Q: What does AM05+SOC give for tetragonal CaHfSb [P4/nmm, tetragonal]?
A: The electronic DOS in a window of about ±0.2 eV centered on the Fermi energy is 0.382 states/eV per atom.

Q: What does LDA+SOC give for hexagonal SrAuSi [P6<sub>3</sub>/mmc, hexagonal]?
A: The electronic DOS in a window of about ±0.2 eV centered on the Fermi energy is 0.748 states/eV per atom.

Q: What does LAK give for tetragonal Ag<sub>3</sub>Au<sub>2</sub>Zn [P4/mmm, tetragonal]?
A: The electronic DOS in a window of about ±0.2 eV centered on the Fermi energy is 0.262 states/eV per atom.

Q: What does HSE03 give for trigonal Ni<sub>2</sub>Ga<sub>2</sub>Sn [P-3m1, trigonal] (-4.5% isotropic strain within the (0001) plane)?
A: The electronic DOS in a window of about ±0.2 eV centered on the Fermi energy is 0.234 states/eV per atom, the strain energy is 46.36 meV/atom and the avg. in-plane stress (+ = tension) is -10.27 GPa.

Q: What does optB88-vdW give for tetragonal Y<sub>2</sub>CoPdC [P4/mmm, tetragonal]?
A: The electronic DOS in a window of about ±0.2 eV centered on the Fermi energy is 0.489 states/eV per atom.

Q: What does r2SCAN+SOC give for L12 TaRh<sub>3</sub> (-1.2% [110] uniaxial strain)?
A: The electronic DOS in a window of about ±0.2 eV centered on the Fermi energy is 0.482 states/eV per atom, the Fermi velocity averaged over the Fermi surface is 5.594 10⁵ m/s, the strain energy is 3.004 meV/atom and the uniaxial stress (+ tensile, − compressive) is -5.630 GPa.

Task: estimate the r2SCAN+SOC result for hexagonal ZrAuCd<sub>4</sub> [P6/mmm, hexagonal] (keeping the ZrAuZn<sub>4</sub> lattice).
Answer: electronic DOS in a window of about ±0.2 eV centered on the Fermi energy 0.378 states/eV per atom

Q: What does rVV10 give for rhombohedral ZrTi<sub>2</sub>Se<sub>6</sub> [R-3, rhombohedral]?
A: The electronic DOS in a window of about ±0.2 eV centered on the Fermi energy is 0.260 states/eV per atom, the G<sub>Hill</sub> is 22.25 GPa, the polycrystalline Young's modulus (Hill) is 55.61 GPa, the elastic stiffness constant C<sub>11</sub> is 105.7 GPa, the elastic stiffness constant C<sub>12</sub> is 26.77 GPa and the elastic stiffness constant C<sub>13</sub> is 15.19 GPa.

Task: estimate the MS-B86bl result for cubic CaPt<sub>4</sub>Ag [F-43m, cubic].
Answer: electronic DOS in a window of about ±0.2 eV centered on the Fermi energy 0.543 states/eV per atom

Task: estimate the vdW-DF3-opt1 result for tetragonal RbCo<sub>2</sub>P<sub>2</sub> [I4/mmm, tetragonal].
Answer: electronic DOS in a window of about ±0.2 eV centered on the Fermi energy 0.457 states/eV per atom

Q: What does HSE06 give for Hf2Si [I4/mcm] (-1% uniaxial strain along [110])?
A: The electronic DOS in a window of about ±0.2 eV centered on the Fermi energy is 0.339 states/eV per atom, the strain energy is 1.413 meV/atom and the uniaxial stress (+ tensile, − compressive) is -2.424 GPa.

Q: What does r2SCAN+rVV10 give for W (tungsten) (+0.5% [111] uniaxial strain)?
A: The electronic DOS in a window of about ±0.2 eV centered on the Fermi energy is 0.399 states/eV per atom, the Fermi velocity averaged over the Fermi surface is 8.732 10⁵ m/s, the isotropically averaged Drude plasma energy is 7.670 eV, the free-carrier plasma energy in the ab plane is 7.676 eV, the intraband plasma energy for polarisation parallel to the c axis is 7.658 eV and the ⟨ρλ⟩ (orientational average) is 8.672 10⁻¹⁶ Ω m².
Experiment gives W (Im-3m) a product of resistivity and mean free path of 10.1 10⁻¹⁶ Ω m² (film, by Fuchs' model, Fuchs-Sondheimer fit of resistivity against thickness). Experiment gives unstrained W (Im-3m) a plasma energy of 6.41 eV (Drude fit by eye to infrared optical constants) and a plasma energy of 6.4 eV.

Task: estimate the HSE06 result for orthorhombic Sc<sub>2</sub>NiAs [Amm2, orthorhombic] (-3% isotropic strain within the (001) plane).
Answer: electronic DOS in a window of about ±0.2 eV centered on the Fermi energy 0.367 states/eV per atom, Fermi velocity averaged over the Fermi surface 4.235 10⁵ m/s, strain energy 22.74 meV/atom and avg. in-plane stress (+ = tension) -7.272 GPa

Task: estimate the LDA result for cubic PtAg<sub>3</sub> [Pm-3m, cubic] (at a pressure of 2 GPa) (remark: doubtful).
Answer: electronic DOS in a window of about ±0.2 eV centered on the Fermi energy 0.303 states/eV per atom

Q: What does PBEsol give for rhombohedral Au<sub>2</sub>CuPd<sub>2</sub>Sn [R3m, rhombohedral] (keeping the Au<sub>2</sub>CuIn<sub>2</sub>Sn lattice) (remark: doubtful: a control may not isolate what it is meant to, or may not be quite as described)?
A: The electronic DOS in a window of about ±0.2 eV centered on the Fermi energy is 0.456 states/eV per atom.

Q: What does BLYP+SOC give for tetragonal Ti<sub>3</sub>MoGa<sub>2</sub> [P4/mmm, tetragonal]?
A: The electronic DOS in a window of about ±0.2 eV centered on the Fermi energy is 0.581 states/eV per atom.